Formula  Symmetry  System  Functional  Remark  Result  experiment
Ti3Ni2In  P4/mmm  -  HISS  -  N(E) within ~0.4 eV of EF 0.518 states/eV per atom  -
Mg3Cu3S4Te2  P3m1  -  rev-vdW-DF2  -  N(E) within ~0.4 eV of EF 0.594 states/eV per atom  -
Cr3Si-type Mo3Pt  -  -  HSE12s  -  N(E) within ~0.4 eV of EF 0.794 states/eV per atom  -
ZrPt6Si4  P-6m2  -  hybrid DFT (HSE06)  doubtful: the average over energy may be far from the value at the Fermi level itself, and can even change the other way  N(E) within ~0.4 eV of EF 0.255 states/eV per atom  -
GaAl2AsN2  P3m1  -  DFT-PBEsol  -  N(E) within ~0.4 eV of EF 0.137 states/eV per atom  -
A15 Ti3Ir  -  -  rMS-RPBEl  -  N(E) within ~0.4 eV of EF 1.287 states/eV per atom  -
TaSnSe2  P-6m2  -  DFT (LDA)  -  N(E) within ~0.4 eV of EF 0.431 states/eV per atom  -
W2AlGaS8  Cm  +4.5% shear strain between [010] and [100]  DFT (LDA)  -  N(E) within ~0.4 eV of EF 0.215 states/eV per atom; strain energy per atom 5.900 meV per atom; shear stress τ 2.402 GPa  -
NbNiB4  Cmmm  -  WC  -  N(E) within ~0.4 eV of EF 0.386 states/eV per atom  -
FeCoPd2P2  P-4m2  -  r²SCAN-L  -  N(E) within ~0.4 eV of EF 0.603 states/eV per atom  -
Hf6TeSe3  Amm2  -  HSE12s  -  N(E) within ~0.4 eV of EF 0.290 states/eV per atom  -
Ta2W3Mo  Amm2  -  r²SCAN+SOC  -  N(E) within ~0.4 eV of EF 0.450 states/eV per atom; formation energy referenced to the Cmmm phases of W5Mo and Ta5Mo -93.57 meV per atom  -
Sc2ZrTiAu8  I4/mmm  -  DFT (LDA)  -  N(E) within ~0.4 eV of EF 0.475 states/eV per atom; largest local spin magnetic moment μ_spin 0.000 Bohr magnetons; spin polarisation of the electronic states near the Fermi level 7.04 %  -
Ta8CuRuRh2  I4/mmm  -  SOGGA11  -  N(E) within ~0.4 eV of EF 0.920 states/eV per atom  -
Zr3CuAu2Ga3Sn3  P-1  -3% biaxial strain in the (010) plane  WC  -  N(E) within ~0.4 eV of EF 0.425 states/eV per atom  -
Cd3HgSb4As3P  R3m  -  DFT (r2SCAN)  -  N(E) within ~0.4 eV of EF 0.372 states/eV per atom; max. Γ phonon freq. (computed cell) 210.4 cm-1; formation energy referenced to the R3m phases of Cd3HgSb4As4 and Cd3HgSb4P4 3.737 meV per atom  -
ScTeSe  P1  -  DFT (r2SCAN)  -  N(E) within ~0.4 eV of EF 0.345 states/eV per atom; max. Γ phonon freq. (computed cell) 250.3 cm-1; formation energy referenced to the Immm phases of ScTe2 and ScSe2 29.52 meV per atom  -
SrCa3Rh6Mg2  R3m  -  TPSS  doubtful: the average over energy may be far from the value at the Fermi level itself, and can even change the other way  N(E) within ~0.4 eV of EF 0.905 states/eV per atom  -
Sc6CuAuIn4  I4/mmm  -  r²SCAN+D3(BJ)-ATM  -  N(E) within ~0.4 eV of EF 0.735 states/eV per atom  -
WMo2AlC2  P6_3/mmc  -  LAK  -  N(E) within ~0.4 eV of EF 0.641 states/eV per atom  -
CaNbO3  I4/mcm  -  HISS  -  N(E) within ~0.4 eV of EF 0.249 states/eV per atom; max. Γ phonon freq. (computed cell) 735.3 cm-1  -
Sn2Pb3Se6  C2  on the lattice of Sn2Ge3Se6  DFT (r2SCAN)  -  N(E) within ~0.4 eV of EF 0.290 states/eV per atom  -
iron mononitride  I4/mmm  -  hybrid DFT (HSE06)  -  N(E) within ~0.4 eV of EF 0.211 states/eV per atom; max. Γ phonon freq. (computed cell) 514.0 cm-1; largest local spin magnetic moment μ_spin 4.018 Bohr magnetons  -
VRh  P2/m  -  r²SCAN+rVV10  -  N(E) within ~0.4 eV of EF 0.746 states/eV per atom  -
NbTi5C6  P-3m1  +3% uniaxial strain along [0001]  HISS  -  N(E) within ~0.4 eV of EF 0.142 states/eV per atom; strain energy per atom 15.60 meV per atom; σ (uniaxial, tension positive) 16.40 GPa  -
Ta2Nb3TiC6  P3m1  -  optB88-vdW  -  N(E) within ~0.4 eV of EF 0.342 states/eV per atom  -
CrCo2Al  I4/mmm  -  hybrid DFT (HSE06)  -  N(E) within ~0.4 eV of EF 0.393 states/eV per atom; spin polarisation of the electronic states near the Fermi level 31.86 %; largest local spin magnetic moment μ_spin 1.204 Bohr magnetons  -
La4AsPBr4  C2/m  -  r²SCAN+SOC  -  N(E) within ~0.4 eV of EF 0.327 states/eV per atom  -
SiSe2  Pa-3  -  hybrid DFT (HSE06)  -  N(E) within ~0.4 eV of EF 0.257 states/eV per atom  -
Pt8B3C  P4/mmm  -  DFT (r2SCAN)  -  N(E) within ~0.4 eV of EF 0.312 states/eV per atom  -
La4Sn3Ge  Cm  -  DFT-PBEsol  -  N(E) within ~0.4 eV of EF 0.789 states/eV per atom; G_VRH 34.61 GPa; E_VRH 88.00 GPa; max. Γ phonon freq. (computed cell) 157.5 cm-1; formation energy referenced to the Cmcm phases of LaSn and LaGe 19.18 meV per atom; Hill-averaged Poisson ratio 0.271  -
CrAu4  C2/m  +1.5% biaxial strain in the (001) plane  hybrid DFT (HSE06)  -  N(E) within ~0.4 eV of EF 0.262 states/eV per atom; largest local spin magnetic moment μ_spin 4.114 Bohr magnetons; strain energy per atom 3.437 meV per atom; ⟨σ∥⟩ (tension positive) 2.166 GPa  unstrained CrAu4 (Au4X structure, I4/m): ordered moment = 3.2 μB (for Cr, literature magnetic measurement)